First-principles data

When MgO [P42/mnm] (-1% uniaxial strain along [001]) is calculated with DFT-PBEsol, the mean transverse strain is 0.433 %.

When GaAlAsSb [Pmm2] (+1% uniaxial strain along [100]) is calculated with DFT-PBE, the longest distance from Al to its first shell of neighbours is 2.655 Å and the mean transverse strain is -0.237 %.

Experimentally, Al0.5In0.5N (alloy, wurtzite, P63mc) has an optical gap of 2.56 eV (film, sputtered on sapphire, degenerate n-type 10^20-10^21 cm-3, Burstein-Moss shifted). We ran WC on InAlN2 [P3m1] and found that its calculated band gap is 0.53 eV.

We ran PBE+D3 on Zn2HgSeTe2 [P3m1, #156] (under biaxial strain of -2.4% in the (0001) plane) and found that its volume is 27.6 Å³ per atom.

We ran DFT-r2SCAN on the tantalum vanadium nitride Ta5VN6 [P-6, #174] (under uniaxial strain of -0.5% in the [1-100] direction) and found that its lattice constant a is 5.155 Å, its lattice constant c is 5.747 Å, its density is 13.01 g/cm³, its mean distance to the nearest neighbour is 2.067 Å, its shortest distance from N to its first shell of neighbours is 2.029 Å and its longest distance from N to its first shell of neighbours is 2.165 Å.

We ran DFT-r2SCAN on the calcium indium arsenide Ca2In3As3 [P4mm, #99] (under uniaxial strain of -1% in the [110] direction) and found that its calculated band gap is 0.00 eV.

When Ga2PSb [P-4m2, #115] (in the Ga2PAs lattice) is calculated with DFT-PBE, the mean distance to the nearest neighbour is 2.414 Å and the mean distance from the Sb site to its 4 nearest neighbours is 2.531 Å.

Experimentally, NaFeF3 (Cmcm) has a = 3.138, b = 10.209, c = 7.459 Å (on the paper's own axes). We ran DFT-PBEsol on NaFeF3 (sodium iron trifluoride) [Cmcm, #63] and found that its lattice constant a is 2.929 Å, its lattice constant b is 10.49 Å, its lattice constant c is 7.456 Å, its density is 3.937 g/cm³ and its mean distance to the nearest neighbour is 2.108 Å.

In the lab, GaP (F-43m) at ambient pressure shows a shear modulus of 56.5 GPa, a C12 of 62 GPa and a C44 of 70.33 GPa (single crystal, 300 K). In the lab, GaP (zincblende, F-43m) shows a C11 of 141.2 GPa (single crystal, 300 K, n-type, 1-8e16 cm-3). In the lab, GaP (zincblende, F-43m) at ambient pressure shows a Young's modulus of 142.9 GPa (isotropic polycrystal average). When GaP (gallium phosphide) (at p = 4 GPa) is calculated with DFT-PBEsol, the shear modulus (Hill average) is 54.81 GPa, the Young's modulus (Hill average) is 139.5 GPa, the elastic constant C11 is 151.9 GPa, the elastic constant C12 is 77.13 GPa and the elastic constant C44 is 70.85 GPa.

We ran DFT-r2SCAN on InGaO3 [R3c] (-1.6% biaxial strain in the (11-20) plane) and found that its lattice constant a is 5.219 Å, its lattice constant c is 13.60 Å, its density is 7.120 g/cm³, its mean distance to the nearest neighbour is 1.968 Å, its shortest distance from In to its first shell of neighbours is 2.098 Å and its longest distance from In to its first shell of neighbours is 2.270 Å.

We ran HSE06@PBE on the tantalum niobium oxide TaNbO5 [Pm, #6] (at p = 12 GPa) and found that its calculated smallest direct gap is 5.251 eV.

We ran DFT-PBE on As2TaNbO8 [Pm] and found that its formation energy is -1.89 eV per atom.

When Hf2ZrS6 [C2/m] (-0.5% biaxial strain in the (001) plane) is calculated with PET-OMAD-S+D3(BJ) (machine-learned potential), the volume is 20.2 Å³ per atom.

When the indium gallium antimonide In3GaSb4 [P-43m, #215] is calculated with PET-OMat-S (machine-learned potential), the volume is 34.9 Å³ per atom.

We ran PBE0@PBE on Rb2TeF6 [Fm-3m] and found that its calculated smallest direct gap is 6.231 eV.

We ran PET-OMat-S (machine-learned potential) on the tantalum germanide TaGe [F-43m, #216] and found that its elastic constant C11 is 89.62 GPa, its elastic constant C12 is 88.97 GPa and its elastic constant C44 is -15.80 GPa.

When MgZnO2 [P3m1] (P3m1 order with 33% unlike pairs) is calculated with DFT-HSE06 (remark: doubtful: it includes the strain energy of another functional's geometry), the energy relative to the P3m1 order with 17% unlike pairs is -2.164 meV/atom.

When ZnCr4GeC2 [P-6m2, #187] is calculated with SevenNet-l3i5 (machine-learned potential), the bulk modulus is 150 GPa.

When the hafnium tungsten titanium silicide HfW2TiSi4 [Pmm2, #25] (at p = 10 GPa) is calculated with DFT (LDA), the volume is 14.1 Å³ per atom.

We ran DFT-r2SCAN on Ba2SrHf3O9 [P4/mmm] and found that its elastic Debye temperature is 497.2 K.

We ran DFT-PBE on CdZnSSe [Pmm2] (-0.8% biaxial strain in the (001) plane) and found that its volume is 24.6 Å³ per atom.

We ran DFT-PBE on the manganese tin nitride Mn3SnN [P-4m2, #115] and found that its lattice constant a is 3.962 Å, its lattice constant c is 3.887 Å, its density is 8.097 g/cm³ and its mean distance to the nearest neighbour is 2.123 Å.

In experiments on ZnS (zincblende, F-43m), the band gap is 3.68 eV (300 K). When ZnS (zinc sulfide) [P3m1, #156] is calculated with HSE06@PBE, the calculated smallest direct gap is 3.325 eV.

When the strontium lead zirconium oxide SrPbZr2O6 [Pmm2, #25] (in the CaPbZr2O6 lattice) is calculated with DFT-PBEsol (remark: doubtful), the mean electron effective mass is 1.37 electron masses.